Simulation summary

cubic perovskite BZO
functional: PBEsol
cell volume per atom: 15 Å^3/atom
experiment: volume = 14.73 Å³/atom (diffraction)

tetragonal Sr₃CuFe₂O₆ (P4/mmm)
functional: PET-OMat-S (machine-learned potential)
cell volume per atom: 14 Å^3/atom